Crystal & Symmetry & Functional & Result & measured \\
\hline
B2 MgO & - & r²SCAN & computed smallest direct gap 4.54 eV & MgO (Fm-3m): band gap = 7.8 eV \\
tetragonal As$_2$Rb$_2$SrYb & P$\bar{4}$m2, no. 115 & HSE & computed smallest direct gap 1.43 eV; computed E$_g$ (with SOC) 0.82 eV; computed E$_g$^dir (with SOC) 0.87 eV & - \\
cubic Cl$_6$GdKRb$_2$ & Fm$\bar{3}$m, no. 225 & HSE & computed smallest direct gap 6.14 eV & - \\
Cu2SO4 & Fddd & HSE & computed smallest direct gap 3.04 eV; computed E$_g$ (with SOC) 2.99 eV & - \\
SrTiGe2O7 & C2 & HSE & computed smallest direct gap 4.84 eV; computed E$_g$ (with SOC) 4.81 eV & - \\
LiPbAcS3 & P21/m & HSE & computed smallest direct gap 2.84 eV; computed E$_g$ (with SOC) 2.54 eV; computed E$_g$^dir (with SOC) 2.60 eV & - \\
monoclinic CrS$_6$Tl$_3$Y$_2$ & C2/m, no. 12 & HSE & computed smallest direct gap 1.52 eV; computed E$_g$ (with SOC) 1.25 eV & - \\
triclinic CoF$_{12}$Sb$_2$ & P$\bar{1}$, no. 2 & HSE & computed smallest direct gap 4.61 eV; computed E$_g$ (with SOC) 4.61 eV & - \\
monoclinic C$_{14}$H$_{12}$Ag$_2$N$_2$O$_4$ & C2/c, no. 15 & r2SCAN+rVV10 & computed smallest direct gap 2.11 eV & - \\
trigonal Ac$_3$Ga$_5$O$_{14}$Sn & P321, no. 150 & r²SCAN & computed smallest direct gap 3.94 eV; computed E$_g$ (with SOC) 3.78 eV & - \\
monoclinic CoLa$_2$O$_6$Rh & C2/m, no. 12 & HSE & computed smallest direct gap 1.08 eV & - \\
monoclinic O$_2$Ta & P2$_1$/c, no. 14 & HSE & computed smallest direct gap 1.37 eV; computed E$_g$ (with SOC) 0.92 eV; computed E$_g$^dir (with SOC) 1.34 eV & O2Ta (P42/mnm): band gap = 0.3 eV (film, spectroscopic ellipsometry) \\
tetragonal CsH$_4$KPd & I$\bar{4}$m2, no. 119 & HSE & computed smallest direct gap 3.72 eV; computed E$_g$ (with SOC) 3.62 eV & - \\
rhombohedral LiO$_{12}$P$_3$Ti$_2$ & R$\bar{3}$c, no. 167 & HSE & computed smallest direct gap 4.32 eV; computed E$_g$ (with SOC) 4.31 eV & - \\
rhombohedral Se$_3$Ti$_2$ & R$\bar{3}$c, no. 167 & HSE & computed smallest direct gap 0.42 eV & - \\
rhombohedral Bi$_6$CrO$_{12}$ & R$\bar{3}$, no. 148 & r²SCAN & computed smallest direct gap 0.85 eV; computed E$_g$ (with SOC) 0.49 eV & - \\
orthorhombic F$_5$La$_3$O$_2$ & Pnma, no. 62 & r²SCAN & computed smallest direct gap 5.62 eV & - \\
tetragonal ordered In$_{0.5}$Al$_{0.5}$Sb & P$\bar{4}$m2, no. 115 & HSE & computed smallest direct gap 1.27 eV; computed E$_g$ (with SOC) 1.03 eV; computed E$_g$^dir (with SOC) 1.03 eV & - \\
Sr5Cu2N4 & P4/ncc & HSE & computed smallest direct gap 0.77 eV; computed E$_g$ (with SOC) 0.75 eV; computed E$_g$^dir (with SOC) 0.75 eV & - \\
tetragonal AuCuGa$_2$Se$_4$ & I$\bar{4}$, no. 82 & HSE & computed smallest direct gap 0.86 eV; computed E$_g$ (with SOC) 0.79 eV; computed E$_g$^dir (with SOC) 0.79 eV & - \\
K2Ge4O7 & P-3m1 & HSE & computed smallest direct gap 4.62 eV; computed E$_g$ (with SOC) 4.35 eV & - \\
monoclinic AsHfNaO$_5$ & C2/c, no. 15 & HSE & computed smallest direct gap 5.01 eV; computed E$_g$ (with SOC) 5.01 eV; computed E$_g$^dir (with SOC) 5.01 eV & - \\
monoclinic Ag$_2$K$_2$Se$_4$Sn & P2/c, no. 13 & HSE & computed smallest direct gap 1.79 eV; computed E$_g$ (with SOC) 1.74 eV; computed E$_g$^dir (with SOC) 1.74 eV & Ag2K2Se4Sn (monoclinic): band gap = 1.8 eV (single crystal) \\
trigonal AsBeHSr & P3m1, no. 156 & HSE & computed smallest direct gap 3.05 eV; computed E$_g$ (with SOC) 2.13 eV & - \\